Relaxed structures from a DFT study of interstitial Mo in BaTiO3 (R3m)

They can include metastable forms and reference structures, such as a clean host or a free molecule. Learned potentials proposed many of the starting structures, and made any amorphous part.

A periodic cell (Ba12MoO36Ti12), relaxed in HSE06 with forces of up to 0.16 eV/Å left:
61
Lattice="-5.6797 6.5584 -4.6628 2.8399 8.198 4.6628 5.6797 6.5584 -4.6628" pbc="T T T"
Ba -0.007 13.111 -9.296
O -2.787 9.756 -6.898
O 2.845 9.814 -6.854
O -1.325 12.257 -6.896
O 1.431 12.318 -6.875
O -0.003 14.679 -6.905
O 1.387 17.044 -6.839
Ti 0.091 13.111 -5.919
Ti 2.92 8.268 -5.848
Ba -2.521 11.28 -4.855
O -2.839 6.523 -4.569
Ba -0.021 6.543 -4.614
O -4.273 9.027 -4.562
O -1.32 8.984 -4.554
O 4.266 8.993 -4.568
Ba 2.874 11.476 -4.62
O 1.421 13.938 -4.568
O 2.835 6.497 -4.488
O 1.438 9.013 -4.509
O 0.065 11.396 -4.544
O 4.193 13.956 -4.496
O 2.816 16.346 -4.541
Ti 2.813 14.772 -3.579
Ti 0.074 9.756 -3.546
Ti 5.779 9.82 -3.53
Ba 0.019 3.26 -2.313
Ba 2.879 8.148 -2.297
Ba -2.774 8.171 -2.32
Ba 0.027 13.052 -2.334
Ba 2.898 17.987 -2.339
O 1.419 5.731 -2.174
O -1.372 5.76 -2.227
O 0.011 8.156 -2.229
O 1.436 10.624 -2.19
O -1.464 10.662 -2.221
O 4.209 10.681 -2.193
O 2.774 13.057 -2.161
O -2.732 13.202 -2.169
O 1.371 15.548 -2.231
O -1.381 15.596 -2.235
O 4.237 15.615 -2.166
Ba 5.316 13.32 -2.069
Ti -2.839 11.458 -1.253
Ti 0.004 16.307 -1.269
Ti 0.046 6.508 -1.234
Ti 2.813 11.362 -1.199
Ba -0.012 9.804 0.041
Ba 5.65 9.819 0.017
O -0.074 4.868 0.053
O 1.402 7.446 0.067
O 4.213 7.374 0.106
O 2.831 9.823 0.112
O -1.383 12.305 0.135
O 1.369 12.292 0.145
O 7.057 12.302 0.08
O 4.29 12.305 0.172
Ti 2.871 8.108 1.134
Ti 0.01 13.1 1.069
Ti 5.719 13.075 1.102
Mo 1.464 5.691 1.31
O 1.353 9.023 2.467

A periodic cell (Ba12MoO36Ti12, charge -1, net moment 1 μB), relaxed in HSE06 with forces of up to 0.16 eV/Å left:
61
Lattice="-5.6797 6.5584 -4.6628 2.8399 8.198 4.6628 5.6797 6.5584 -4.6628" pbc="T T T"
Ba -0.072 9.842 -6.973
O -2.843 9.744 -6.921
O 2.773 9.841 -6.885
O 1.472 17.159 -6.884
O 1.433 12.288 -6.85
Ti -0.028 13.092 -5.749
Ba -0.04 6.544 -4.58
O -2.828 6.573 -4.566
O 4.208 8.983 -4.6
Ba -2.825 11.41 -4.622
Ba 2.884 11.478 -4.606
Ba -0.015 16.402 -4.607
O 2.706 6.448 -4.549
O -1.361 9.042 -4.477
O 1.409 9.049 -4.539
O 0.013 11.421 -4.516
O -1.487 13.911 -4.526
O 1.482 13.98 -4.479
O 2.844 16.41 -4.495
O 4.24 13.979 -4.401
Ti 5.686 9.644 -3.478
Ti 0.044 9.82 -3.546
Mo -4.372 7.489 -3.393
Ti 2.785 14.763 -3.426
O 4.163 5.651 -2.32
Ba 2.799 8.161 -2.33
O -2.895 13.023 -2.262
Ba -0.02 13.087 -2.271
Ba 5.606 13.061 -2.322
O 1.39 5.672 -2.209
O -1.369 5.79 -2.155
O 0.11 8.179 -2.177
O -1.424 10.719 -2.159
O 1.452 10.694 -2.186
O 4.199 10.684 -2.2
O 2.817 13.104 -2.155
O -1.436 15.536 -2.223
O 1.387 15.573 -2.205
O 5.516 8.226 -2.108
O 4.206 15.64 -2.149
Ba -2.378 8.339 -1.917
Ti -2.904 11.425 -1.227
Ti 2.866 11.466 -1.203
Ti -0.087 16.362 -1.223
Ti 5.606 16.459 -1.232
Ti 0.065 6.393 -1.137
Ba 8.065 14.539 -0.283
O 1.446 2.531 -0.067
O 0.013 4.941 0.07
O 1.455 7.349 0.114
Ba 0.039 9.84 0.058
O 2.817 9.763 0.114
O 4.192 12.235 0.145
O 6.995 12.233 0.057
O -1.441 12.364 0.133
O 1.311 12.323 0.168
Ti 2.833 8.151 1.052
Ti -0.103 13.095 1.127
Ti 5.645 13.085 1.187
O 1.26 9.049 2.382
Ba 2.791 11.44 2.355

A periodic cell (Ba12MoO36Ti12, net moment 2 μB), relaxed in HSE06 with forces of up to 0.22 eV/Å left:
61
Lattice="-5.6797 6.5584 -4.6628 2.8399 8.198 4.6628 5.6797 6.5584 -4.6628" pbc="T T T"
O -1.303 12.272 -6.931
O 1.45 12.331 -6.887
O -0.004 14.68 -6.931
O 1.354 16.998 -6.893
O 2.839 9.85 -6.84
Ti 2.9 8.294 -5.852
Ti 0.108 13.124 -5.932
Ba -2.415 11.219 -4.931
Ba 5.66 6.544 -4.653
O -2.827 6.521 -4.577
Ba -0.029 6.549 -4.613
O -4.274 8.994 -4.594
O 4.264 9.002 -4.562
O 0.107 11.392 -4.552
Ba 2.885 11.489 -4.604
O 1.403 13.946 -4.596
O 2.79 16.344 -4.566
O 2.831 6.506 -4.47
O -1.289 8.953 -4.546
O 1.457 9.014 -4.481
O 4.172 13.97 -4.482
Ti 2.773 14.802 -3.607
Ti 0.087 9.771 -3.528
Ti 5.757 9.76 -3.539
Ba 2.9 17.994 -2.351
Ba 0.022 3.268 -2.306
Ba 2.88 8.141 -2.292
Ba -2.767 8.174 -2.341
Ba 0.016 13.045 -2.348
O -1.381 15.587 -2.254
O 0.05 17.923 -2.264
O -1.339 5.757 -2.191
O 0.04 8.133 -2.19
O -1.423 10.632 -2.238
O 1.418 10.602 -2.173
O 4.18 10.672 -2.177
O 2.713 13.031 -2.159
O -2.723 13.251 -2.212
O 1.37 15.533 -2.245
O 4.216 15.688 -2.172
O 1.426 5.726 -2.148
Ba 5.198 13.392 -2.001
Ti -2.855 11.461 -1.293
Ti -0.005 16.287 -1.272
Ti 0.055 6.508 -1.234
Ti 2.786 11.37 -1.201
Ba -0.021 9.798 0.05
Ba 5.643 9.842 -0.003
O -0.014 4.865 0.139
O 4.224 7.388 0.081
O 2.822 9.82 0.13
O -1.376 12.318 0.127
O 7.049 12.305 0.078
O 1.424 7.394 0.159
O 1.368 12.283 0.162
O 4.274 12.303 0.188
Ti 2.9 8.158 1.126
Ti -0.009 13.086 1.064
Ti 5.727 13.072 1.098
Mo 1.505 5.663 1.393
O 1.34 9.061 2.481

A periodic cell (Ba12MoO36Ti12, charge +6), relaxed in DD-RSH-CAM with forces of up to 0.24 eV/Å left:
61
Lattice="-5.6797 6.5584 -4.6628 2.8399 8.198 4.6628 5.6797 6.5584 -4.6628" pbc="T T T"
O -1.32 12.402 -7.005
O 0.063 14.8 -6.992
O -2.736 9.906 -6.942
O 1.424 12.375 -6.945
O 2.674 9.689 -6.678
Ti 0.018 13.286 -6.087
Mo 2.935 8.141 -5.744
Ti 0 8.817 -5.454
O 0.055 10.642 -4.856
O 1.543 18.856 -4.887
Ba -2.694 11.465 -4.718
O -1.299 13.891 -4.661
Ba 0.094 16.44 -4.658
O -2.833 6.537 -4.633
O 4.11 8.952 -4.622
Ba 2.797 11.504 -4.646
O 2.929 16.309 -4.566
O 1.515 13.998 -4.485
O 4.319 13.951 -4.47
O -1.357 8.697 -4.363
O 1.357 8.635 -4.314
Ti 2.857 14.84 -3.575
Ti 5.906 10.004 -3.506
Ti 2.692 4.922 -3.404
Ti 0.055 9.838 -3.043
Ba 2.826 18.427 -2.919
O -4.168 10.701 -2.405
O -2.719 13.165 -2.366
Ba -0.008 3.295 -2.304
O 1.504 5.702 -2.334
Ba -2.82 8.229 -2.267
Ba 2.876 8.171 -2.279
O -1.328 10.719 -2.303
O 4.308 10.659 -2.261
Ba 5.693 13.129 -2.297
Ba 0.125 13.166 -2.303
O -1.26 15.629 -2.274
O 1.46 10.655 -2.228
O -1.353 5.834 -2.142
O 2.874 13 -2.123
O 0.016 8.226 -2.029
O 4.095 15.781 -1.96
O 1.598 15.899 -2.043
Ti -2.814 11.704 -1.352
Ti 3.032 11.421 -1.247
Ti -0.073 16.434 -1.238
Ti -0.128 6.621 -1.054
O -1.353 12.4 -0.059
O 1.419 2.515 0.012
O 5.705 14.718 -0.004
O 0.018 4.891 0.074
O 1.565 7.356 0.093
O 2.912 9.766 0.088
Ba 0.053 9.915 0.149
O 4.335 12.238 0.109
Ba 2.827 14.384 0.168
O 1.311 12.307 0.285
Ti 2.981 8.115 0.913
Ti -0.027 13.266 1.032
O 1.269 9.061 2.46
Ba 2.885 8.285 4.58

A periodic cell (Ba12MoO36Ti12, charge +5, net moment 1 μB), relaxed in DD-RSH-CAM with forces of up to 0.12 eV/Å left:
61
Lattice="-5.6797 6.5584 -4.6628 2.8399 8.198 4.6628 5.6797 6.5584 -4.6628" pbc="T T T"
Ba -0.012 13.089 -9.212
O 1.375 12.227 -7.042
O -2.922 9.767 -6.803
O 1.548 17.264 -6.765
Ti -0.241 13.205 -5.699
Ba 2.324 11.225 -4.942
O -1.495 8.947 -4.553
O 1.267 8.968 -4.558
O -0.151 11.398 -4.555
O 4.214 13.801 -4.576
O 1.38 13.916 -4.584
O -1.407 13.956 -4.56
O 2.866 16.304 -4.557
O 4.243 9.001 -4.488
O 2.799 6.487 -4.41
O 1.304 18.883 -4.311
Ti -0.207 9.703 -3.617
Ti -3.052 4.984 -3.532
Ti 5.57 9.629 -3.499
Ti 2.61 14.771 -3.504
Ti 4.278 12.311 -3.45
Ti 2.897 5.011 -3.3
O -1.446 5.683 -2.291
Ba -2.942 8.11 -2.291
Ba 2.701 8.198 -2.286
O 4.3 10.775 -2.287
Ba -0.03 13.053 -2.281
O 2.911 13.074 -2.347
O 1.408 15.526 -2.305
Ba 2.747 17.979 -2.322
Ba -0.075 3.247 -2.2
O 1.317 5.695 -2.185
O -0.074 8.121 -2.243
O 5.593 8.174 -2.199
O -1.403 10.57 -2.21
O 1.604 10.732 -2.184
O -2.734 13.117 -2.215
O 4.336 15.513 -2.193
O -1.396 15.599 -2.227
O 5.659 17.885 -2.241
O 4.166 5.773 -2.126
Ba 6.112 13.226 -1.773
Ti -0.13 6.493 -1.37
Ti 5.598 16.353 -1.252
Ti -2.698 11.26 -1.17
Ti -0.135 16.394 -1.217
Mo 2.745 11.404 -0.94
O 2.875 9.904 0.018
Ba 5.669 9.897 0.049
O 1.47 12.235 -0.005
O 4.138 12.252 -0.014
Ba 2.815 14.726 -0.018
O 1.316 2.42 0.139
Ba 2.693 4.881 0.112
Ba -0.05 9.664 0.102
O -1.385 12.212 0.082
O -0.04 14.642 0.064
O -0.113 4.896 0.151
O 1.539 7.428 0.227
Ti 2.792 8.033 1.322
O 1.46 9.008 2.483

A periodic cell (Ba12MoO36Ti12, charge +4), relaxed in DD-RSH-CAM:
61
Lattice="-5.6797 6.5584 -4.6628 2.8399 8.198 4.6628 5.6797 6.5584 -4.6628" pbc="T T T"
Ba 0.014 13.078 -9.242
O 1.341 12.25 -7.012
O 2.785 9.681 -6.882
O -2.918 9.774 -6.816
O 1.541 17.242 -6.784
Ti -0.188 13.174 -5.771
Ba 2.332 11.228 -4.973
O -2.881 6.456 -4.584
O -0.137 11.387 -4.561
O -1.406 13.933 -4.588
O 1.387 13.924 -4.585
O -1.485 8.95 -4.548
O 1.272 8.968 -4.538
O 4.254 9.002 -4.488
O 4.213 13.797 -4.523
O 2.859 16.305 -4.549
O 2.785 6.474 -4.43
Ti -0.194 9.702 -3.608
Ti 5.593 9.638 -3.514
Ti 2.629 14.802 -3.516
Ti 4.238 12.287 -3.407
Ti 2.882 4.99 -3.332
Ba -2.931 8.11 -2.284
Ba 2.718 8.2 -2.299
O 4.312 10.729 -2.28
Ba -0.023 13.067 -2.307
O 2.88 13.08 -2.313
O 1.402 15.543 -2.294
Ba 2.753 17.987 -2.341
Ba -0.094 3.244 -2.228
O -1.444 5.708 -2.24
O 1.314 5.703 -2.17
O 4.17 5.761 -2.153
O -0.073 8.129 -2.219
O 5.606 8.164 -2.219
O -1.394 10.579 -2.216
O -2.722 13.067 -2.192
O 4.308 15.512 -2.189
O -1.381 15.582 -2.207
O 1.575 10.704 -2.132
Ba 6.148 13.251 -1.839
Ti -0.117 6.503 -1.33
Ti 5.599 16.335 -1.253
Ti -2.706 11.338 -1.239
Ti -0.119 16.393 -1.225
Mo 2.757 11.425 -0.965
Ba 5.655 9.886 0.031
O 4.129 12.234 0.034
Ba 2.802 14.711 -0.003
O 1.332 2.427 0.132
Ba 2.714 4.894 0.098
Ba -0.044 9.716 0.097
O -1.397 12.227 0.1
O 1.376 12.242 0.118
O -0.118 4.912 0.183
O 1.521 7.411 0.218
O 2.835 9.804 0.152
O 6.973 12.323 0.317
Ti -0.142 13.138 1.074
Ti 2.816 8.15 1.171
O 1.432 9.013 2.504

A periodic cell (Ba12MoO36Ti12, charge +3, net moment 1 μB), relaxed in DD-RSH-CAM:
61
Lattice="-5.6797 6.5584 -4.6628 2.8399 8.198 4.6628 5.6797 6.5584 -4.6628" pbc="T T T"
Ba 0 13.068 -9.237
O 1.326 12.265 -6.988
O 2.79 9.702 -6.882
O -2.894 9.764 -6.801
O 1.514 17.218 -6.802
Ti -0.224 13.11 -5.821
Ba 2.334 11.233 -4.964
O -2.878 6.461 -4.57
O -0.14 11.405 -4.575
O -1.419 13.933 -4.575
O 1.408 13.955 -4.564
O 2.8 6.497 -4.454
O -1.459 8.959 -4.514
O 1.282 8.969 -4.542
O 4.258 9.029 -4.48
O 4.221 13.817 -4.512
O 2.856 16.316 -4.535
O 1.322 18.871 -4.378
Ti -0.156 9.721 -3.559
Ti 2.761 4.902 -3.456
Ti 5.621 9.632 -3.497
Ti 2.626 14.797 -3.523
Ti 4.232 12.298 -3.408
Ba -2.924 8.107 -2.284
Ba 2.725 8.189 -2.316
Ba -0.035 13.055 -2.32
O 2.867 13.1 -2.342
O 1.394 15.551 -2.264
Ba 2.734 17.994 -2.334
Ba -0.084 3.234 -2.239
O -1.434 5.705 -2.223
O 1.331 5.711 -2.161
O 4.194 5.775 -2.152
O -0.069 8.114 -2.215
O 5.603 8.182 -2.224
O -1.416 10.567 -2.209
O 1.452 10.642 -2.197
O 4.292 10.769 -2.247
O -2.725 13.007 -2.15
O 4.317 15.524 -2.18
O -1.379 15.57 -2.196
Ba 6.164 13.27 -1.885
Ti -0.088 6.501 -1.313
Ti -2.74 11.342 -1.235
Ti 5.601 16.339 -1.24
Ti -0.095 16.373 -1.228
Mo 2.718 11.438 -1.034
Ba 5.643 9.874 0.019
Ba 2.806 14.711 -0.006
O 1.333 2.43 0.138
Ba 2.733 4.886 0.075
Ba -0.036 9.726 0.083
O -1.379 12.225 0.115
O 1.385 12.258 0.125
O -0.112 4.926 0.199
O 1.501 7.387 0.217
O 2.826 9.756 0.164
O 4.248 12.297 0.171
Ti 2.828 8.192 1.113
Ti -0.13 13.125 1.079
O 1.43 9.028 2.512

A periodic cell (Ba12MoO36Ti12, charge +2, net moment 4 μB), relaxed in DD-RSH-CAM:
61
Lattice="-5.6797 6.5584 -4.6628 2.8399 8.198 4.6628 5.6797 6.5584 -4.6628" pbc="T T T"
Ba -0.065 9.856 -6.955
O -2.865 9.787 -6.923
O -1.289 12.265 -6.867
O 0.09 14.699 -6.884
O 2.807 9.794 -6.799
O 1.462 12.328 -6.818
Ti 0.129 13.051 -5.883
Ba -2.789 11.482 -4.697
Ba 0.003 6.575 -4.642
O -4.258 9.081 -4.571
O -1.377 9.058 -4.568
O 4.375 9.05 -4.576
Ba 2.866 11.427 -4.624
O -2.847 6.599 -4.522
O 1.397 9.029 -4.485
O 0.021 11.437 -4.542
O 1.384 13.912 -4.511
O 4.122 14.012 -4.491
O 2.674 16.387 -4.548
Ti -2.82 5.024 -3.567
Ti 0.023 9.814 -3.617
Ti 5.783 9.838 -3.632
Ti 2.743 14.677 -3.553
Ba 3.286 7.928 -2.633
Ba 5.643 13.177 -2.368
Ba -2.793 8.224 -2.292
O 7.062 10.711 -2.281
Ba -0.017 13.052 -2.264
O 1.373 5.743 -2.237
O -1.389 5.768 -2.198
O -0.033 8.185 -2.2
O -1.563 10.729 -2.157
O 1.393 10.7 -2.184
O 4.174 10.715 -2.216
O 2.796 13.11 -2.206
O -1.435 15.56 -2.211
O 1.328 15.586 -2.194
O 4.242 15.624 -2.152
Ti -2.974 11.457 -1.284
Ti 0.007 16.385 -1.264
Ti 0.032 6.412 -1.24
Ti 2.921 11.522 -1.227
Ti 5.676 16.378 -1.245
Mo 1.435 9.005 -1.027
Ba 5.646 9.781 -0.021
Ba -2.804 14.726 -0.005
O 0.004 4.915 0.063
O 1.421 7.333 0.131
O 2.862 9.85 0.148
O 4.245 12.294 0.073
O 7.013 12.281 0.075
O 5.678 14.635 0.084
O 4.184 7.403 0.162
O 1.324 12.367 0.159
O -1.439 12.456 0.191
Ba -0.531 10.14 0.346
Ti 5.658 13.006 1.029
Ti 2.934 8.113 1.222
Ba 2.786 11.434 2.312
O 2.785 6.574 2.432
O 1.329 9.048 2.445

A periodic cell (Ba12MoO36Ti12, charge +1, net moment 3 μB), relaxed in DD-RSH-CAM:
61
Lattice="-5.6797 6.5584 -4.6628 2.8399 8.198 4.6628 5.6797 6.5584 -4.6628" pbc="T T T"
O 1.509 12.251 -7.002
O -2.694 9.747 -6.881
O 2.883 9.779 -6.917
O -1.32 12.31 -6.944
O 0.049 14.72 -6.905
O 1.427 17.244 -6.869
Ti -0.111 13.178 -5.865
Ba 2.862 11.464 -4.722
O -1.337 13.861 -4.678
O -2.785 6.47 -4.594
O 2.879 6.577 -4.569
O -4.127 8.973 -4.59
O -1.309 8.961 -4.617
O 1.447 8.996 -4.607
O 0.03 11.368 -4.631
Ba -2.787 11.494 -4.634
O 1.434 13.865 -4.583
O 4.219 13.881 -4.631
O 2.74 16.273 -4.554
O 1.455 18.9 -4.609
O 4.378 9.068 -4.527
Ti -0.012 9.812 -3.688
Ti 2.672 14.679 -3.558
Ti 5.586 9.876 -3.46
Ba -2.902 8.17 -2.384
Ba 5.622 13.134 -2.383
Ba 2.834 18.006 -2.385
O -0.002 8.12 -2.308
Ba 2.809 8.186 -2.303
O -1.513 10.666 -2.347
O 1.458 10.651 -2.298
O 4.286 10.662 -2.293
O 2.853 13.048 -2.278
O -2.849 13.056 -2.251
Ba -0.045 13.068 -2.329
O 1.441 15.472 -2.27
O -1.289 5.707 -2.235
O 1.498 5.816 -2.209
O -1.335 15.594 -2.242
O 4.324 15.584 -2.205
Ba 0.484 3.546 -1.947
Ti 2.753 11.43 -1.316
Ti -2.948 11.534 -1.29
Ti -0.021 6.592 -1.25
Ti 5.568 16.323 -1.172
Ti 0.014 16.355 -1.22
Ba -0.489 9.631 -0.346
O 2.946 9.877 -0.06
Ba 0.016 0.06 0.005
Ba 5.647 9.863 0.031
O 1.475 12.235 0.012
Ba 2.825 14.666 0.021
O 1.426 7.438 0.074
O -1.357 12.283 0.069
O 0.075 4.886 0.161
O 4.409 12.371 0.156
Ti 5.748 13.17 1.04
Ti 2.779 8.163 1.142
Ti -0.134 13.159 1.118
Mo 1.489 10.554 1.203
O 1.398 8.976 2.515

A periodic cell (Ba12MoO36Ti12), relaxed in DD-RSH-CAM with forces of up to 0.21 eV/Å left:
61
Lattice="-5.6797 6.5584 -4.6628 2.8399 8.198 4.6628 5.6797 6.5584 -4.6628" pbc="T T T"
Ba -0.007 13.11 -9.305
O -2.782 9.749 -6.89
O -1.316 12.257 -6.888
O 1.433 12.322 -6.873
O -0.002 14.67 -6.907
O 2.846 9.814 -6.849
O 1.375 17.033 -6.85
Ti 2.916 8.274 -5.854
Ti 0.096 13.113 -5.928
Ba -2.518 11.28 -4.849
O -2.833 6.522 -4.569
Ba -0.019 6.541 -4.617
O -4.28 9.027 -4.56
O 4.266 8.994 -4.566
Ba 2.88 11.478 -4.621
O 1.419 13.936 -4.569
O 2.84 6.485 -4.48
O -1.308 8.986 -4.546
O 1.441 9.012 -4.505
O 0.07 11.386 -4.538
O 4.181 13.961 -4.487
O 2.806 16.338 -4.539
Ti 2.801 14.776 -3.588
Ti 0.082 9.756 -3.55
Ti 5.777 9.814 -3.542
Ba 0.019 3.261 -2.316
Ba 2.882 8.146 -2.3
Ba -2.77 8.175 -2.324
Ba 0.021 13.049 -2.336
Ba 2.902 17.987 -2.345
O 1.417 5.733 -2.168
O -1.361 5.764 -2.221
O 0.017 8.15 -2.223
O 1.433 10.62 -2.186
O -1.476 10.667 -2.219
O 4.195 10.68 -2.185
O 2.771 13.044 -2.153
O -2.731 13.215 -2.178
O 1.37 15.545 -2.23
O -1.373 15.6 -2.234
O 4.243 15.62 -2.16
Ba 5.313 13.322 -2.072
Ti -2.856 11.465 -1.274
Ti 0.006 16.304 -1.277
Ti 0.052 6.509 -1.241
Ti 2.804 11.361 -1.203
Ba -0.02 9.805 0.039
Ba 5.646 9.821 0.008
O -0.069 4.862 0.057
O 1.409 7.447 0.073
O 4.206 7.382 0.11
O 2.828 9.821 0.116
O -1.376 12.316 0.139
O 1.365 12.294 0.149
O 7.056 12.301 0.084
O 4.301 12.306 0.18
Ti 2.872 8.114 1.126
Ti 0.008 13.103 1.063
Ti 5.722 13.072 1.099
Mo 1.468 5.688 1.317
O 1.347 9.033 2.474

A periodic cell (Ba12MoO36Ti12, charge -1, net moment 1 μB), relaxed in DD-RSH-CAM with forces of up to 0.18 eV/Å left:
61
Lattice="-5.6797 6.5584 -4.6628 2.8399 8.198 4.6628 5.6797 6.5584 -4.6628" pbc="T T T"
Ba -0.066 9.833 -6.967
O 2.788 9.824 -6.922
O 1.51 12.235 -6.902
O -1.397 12.3 -6.905
O 1.484 17.215 -6.84
Ti 2.777 8.216 -5.822
Ti -0.069 13.067 -5.8
O 4.112 8.972 -4.667
Ba -0.035 6.535 -4.574
O 2.708 6.527 -4.58
O 1.365 9.054 -4.566
Ba -2.842 11.413 -4.603
Ba 2.831 11.516 -4.632
Ba -0.015 16.375 -4.623
O -2.792 6.448 -4.543
O -1.381 9.025 -4.491
O -0.002 11.412 -4.5
O 4.285 13.944 -4.462
O 1.471 13.962 -4.534
O 2.841 16.393 -4.498
Ti 0.028 9.812 -3.559
Ti 5.604 9.882 -3.452
Mo -4.263 7.367 -3.426
Ti 2.745 14.797 -3.392
O 2.814 3.321 -2.294
Ba 2.825 8.155 -2.338
O 5.626 8.278 -2.279
Ba -0.04 13.09 -2.281
Ba 5.565 13.125 -2.313
O 1.448 15.533 -2.282
Ba -0.047 3.208 -2.249
O 1.421 5.717 -2.189
O 0.107 8.197 -2.197
O -1.437 10.712 -2.153
O 1.434 10.683 -2.198
O 4.159 10.727 -2.173
O -2.879 13.03 -2.243
O 2.795 13.087 -2.161
O -1.463 15.529 -2.246
O 4.198 15.611 -2.182
O -1.308 5.772 -2.148
Ba -2.363 8.374 -1.867
Ti -2.895 11.454 -1.213
Ti 2.778 11.468 -1.208
Ti -0.092 16.333 -1.156
Ti 0.058 6.444 -1.126
Ba 8.014 14.537 -0.287
O 1.378 2.482 0.047
O -0.002 4.956 0.11
O 1.474 7.353 0.116
O 4.203 7.39 0.127
Ba 0.033 9.796 0.098
O 2.816 9.779 0.115
O -1.421 12.311 0.131
O 7.001 12.264 0.088
O 1.369 12.248 0.156
O 4.222 12.288 0.17
Ti 2.858 8.181 1.056
Ti -0.069 12.968 1.147
Ti 5.564 12.983 1.213
O 1.26 9.03 2.38

A periodic cell (Ba12MoO36Ti12, net moment 2 μB), relaxed in DD-RSH-CAM with forces of up to 0.18 eV/Å left:
61
Lattice="-5.6797 6.5584 -4.6628 2.8399 8.198 4.6628 5.6797 6.5584 -4.6628" pbc="T T T"
O 2.833 9.856 -6.867
O -1.298 12.266 -6.922
O 1.462 12.331 -6.88
O 0.021 14.653 -6.896
O 1.398 17.105 -6.851
Ti 0.139 13.124 -5.932
Ti 2.925 8.321 -5.84
Ba -2.366 11.187 -4.964
O -2.834 6.52 -4.585
Ba -0.048 6.566 -4.621
O -4.244 8.985 -4.629
O 4.193 8.978 -4.631
Ba 2.894 11.498 -4.613
O 1.394 13.935 -4.576
O 2.825 6.478 -4.471
O -1.28 8.959 -4.531
O 1.444 9.009 -4.492
O 0.112 11.381 -4.534
O 4.148 13.982 -4.482
O 2.796 16.336 -4.521
Ti 2.771 14.795 -3.581
Ti 0.1 9.758 -3.511
Ti 5.752 9.753 -3.522
Ba 0.029 3.271 -2.305
Ba 2.889 8.127 -2.309
Ba -2.782 8.215 -2.341
Ba 0.005 13.042 -2.339
O -1.409 15.565 -2.258
O 0.042 17.91 -2.268
Ba 2.913 17.98 -2.323
O 1.427 5.73 -2.174
O -1.35 5.776 -2.235
O 0.038 8.148 -2.198
O -1.41 10.648 -2.225
O 1.43 10.593 -2.167
O 4.172 10.669 -2.188
O 2.712 13.014 -2.152
O -2.8 13.212 -2.243
O 1.342 15.527 -2.237
O 4.177 15.661 -2.182
Ba 5.174 13.42 -1.982
Ti 0.044 6.493 -1.266
Ti -0.04 16.278 -1.259
Ti 2.781 11.367 -1.206
Ti -2.754 11.429 -1.142
Ba 5.674 9.855 -0.015
Ba 8.492 14.736 0.001
O -0.03 4.978 0.057
O 1.429 7.383 0.141
O 4.205 7.398 0.104
Ba -0.006 9.771 0.07
O 2.825 9.803 0.135
O 7.064 12.313 0.094
O -1.354 12.324 0.158
O 1.373 12.28 0.156
O 4.29 12.301 0.18
Ti 2.925 8.18 1.114
Ti 0.016 13.09 1.084
Ti 5.727 13.069 1.1
Mo 1.455 5.667 1.317
O 1.314 9.056 2.461

A periodic cell (Ba12MoO36Ti12, net moment 2 μB), relaxed in HSE06 with forces of up to 0.14 eV/Å left:
61
Lattice="-5.6797 6.5584 -4.6628 2.8399 8.198 4.6628 5.6797 6.5584 -4.6628" pbc="T T T"
O 2.829 9.849 -6.872
O -1.301 12.275 -6.935
O 1.461 12.325 -6.885
O 0.021 14.662 -6.9
O 1.369 17.101 -6.807
Ti 0.14 13.126 -5.923
Ti 2.933 8.308 -5.829
Ba -2.385 11.198 -4.971
O -2.837 6.519 -4.586
Ba -0.045 6.555 -4.617
O -4.249 8.994 -4.616
O 4.211 8.987 -4.627
Ba 2.894 11.497 -4.615
O 1.395 13.939 -4.576
O 2.818 6.497 -4.481
O -1.291 8.954 -4.539
O 1.45 9.001 -4.499
O 0.109 11.382 -4.537
O 4.153 13.98 -4.495
O 2.802 16.353 -4.543
Ti 2.788 14.812 -3.579
Ti 0.102 9.753 -3.524
Ti 5.756 9.769 -3.512
Ba 0.029 3.27 -2.302
Ba 2.886 8.132 -2.304
Ba -2.782 8.201 -2.34
Ba 0.013 13.045 -2.339
O -1.41 15.571 -2.253
O 0.041 17.916 -2.279
Ba 2.908 17.986 -2.331
O 1.431 5.731 -2.172
O -1.351 5.766 -2.228
O 0.037 8.157 -2.199
O -1.429 10.648 -2.225
O 1.427 10.594 -2.172
O 4.179 10.664 -2.192
O 2.712 13.018 -2.16
O -2.776 13.211 -2.218
O 1.346 15.53 -2.24
O 4.162 15.656 -2.204
Ba 5.184 13.413 -1.997
Ti 0.045 6.497 -1.254
Ti -0.029 16.276 -1.251
Ti -2.766 11.446 -1.174
Ti 2.788 11.374 -1.206
Ba 5.664 9.848 0.006
Ba 8.501 14.734 0.009
O -0.017 4.976 0.081
O 4.204 7.382 0.1
Ba 0.002 9.774 0.069
O 2.822 9.802 0.13
O -1.364 12.311 0.142
O 7.063 12.319 0.084
O 1.409 7.375 0.15
O 1.374 12.276 0.153
O 4.281 12.301 0.175
Ti 2.917 8.166 1.119
Ti 0.015 13.076 1.089
Ti 5.724 13.077 1.099
Mo 1.484 5.656 1.341
O 1.322 9.043 2.466
